First-principles data

Q: What does DFT-r2SCAN give for monoclinic AgSr$_{2}$F$_{7}$ (P2$_{1}$)?
A: The ΔE$_{f}$ is -3.02 eV atom⁻¹.

Q: What does DFT-r2SCAN give for cubic Ni$_{7}$Co (Fm$\bar{3}$m)?
A: The cell volume per atom is 10.6 Å³ per atom.

Task: estimate the r2SCAN+rVV10 result for monoclinic Rh$_{2}$GeS$_{5}$ (C2).
Answer: magnetic moment 0.00 μB/atom

Q: What does DFT-r2SCAN give for hexagonal CmCoGa (P$\bar{6}$2m)?
A: The site magnetic moment (max.) is 6.78 Bohr magnetons, the μ_0M_s is 1.43 T and the abs((N_↑ − N_↓)/(N_↑ + N_↓)) at E$_{F}$ is 35 %.

Q: What does GW (G₀W₀@r2SCAN) give for triclinic LiC$_{3}$F$_{18}$P (P$\bar{1}$)?
A: The calculated VBM–CBM gap is 14.00 eV.

Q: What does DFT-r2SCAN give for orthorhombic Al$_{2}$ScN$_{3}$ (Cmc2$_{1}$)?
A: The ΔE$_{f}$ is -1.70 eV atom⁻¹.

Experimentally, FeO2 (P1) has a volume of 14.21 Å³/atom (diffraction).
Task: estimate the r2SCANh result for rutile-type iron dioxide.
Answer: cell volume per atom 9.9 Å³ per atom

Q: What does r2SCAN+rVV10 give for tetragonal Al$_{2}$CoS$_{4}$ (I$\bar{4}$2m)?
A: The calculated VBM–CBM gap is 1.51 eV.